First-principles data

[GFN1-xTB (tight binding)] Ga4NAs2P in R3m, no. 160: volume = 21 Å³/atom
[DFT (r2SCAN)] ordered Rb0.5K2.5P in P3m1, no. 156: theoretical band gap = 0.5 eV
[hybrid DFT (HSE06)] ferroelectric orthorhombic hafnium oxide, +1.12% shear, axes [010] and [001]: mean distance to the nearest neighbour = 2.062 Å, shortest distance from Hf to its first shell of neighbours = 2.031 Å, longest distance from Hf to its first shell of neighbours = 2.257 Å
[hybrid DFT (HSE06)] Sr2Pd3CuBi4 in P-4m2, no. 115, -2.4% axial strain along [100] at fixed cross-section: density of states within about 0.2 eV of the Fermi level = 0.385 states/eV per atom, energy relative to the unstrained cell = 3.232 meV/atom, uniaxial stress, positive in tension = -2.009 GPa
[PET-OMAD-S (machine-learned potential)] CaAg2Ge2 in I4/mmm, no. 139: volume = 20 Å³/atom; vs measured: volume 20.49 Å³/atom (diffraction)
[vdW-DF2] HfSn2S2Se4 in P3m1: volume = 28 Å³/atom
[DFT (PBEsol)] Sr3PbTi2O9 in P-3m1, no. 164: mean electron effective mass = 0.56 m_e
[DFT (r2SCAN)] AuSb3O6 in P2/m, no. 10 (remark: without LO-TO splitting): highest zone-center phonon frequency = 614 cm-1
[rVV10] C2MgN2Se2 in P2_1/c, no. 14, external pressure of 4.5 GPa (remark: doubtful): mean electron effective mass = 1.21 m_e
[EAM (force field)] Co2Pd3Ni2 in R3m, no. 160: lowest optical phonon at the zone centre (negative if imaginary) = 47.77 cm⁻¹
[DFT (r2SCAN)] RuIr3O8 in Immm, -3% biaxial strain in the (100) plane, other dimensions held: density of states within about 0.4 eV of the Fermi level = 0.423 states/eV per atom, energy relative to the unstrained cell = 40.54 meV/atom, mean in-plane stress, positive in tension = -21.24 GPa
[DFT-LDA] Y3ZnGa2 in I4/mmm, no. 139, 67% unlike-species pairs, I4/mmm ordering (remark: doubtful: it includes the strain energy of another functional's geometry): energy relative to the P4/mmm order = -12.54 meV/atom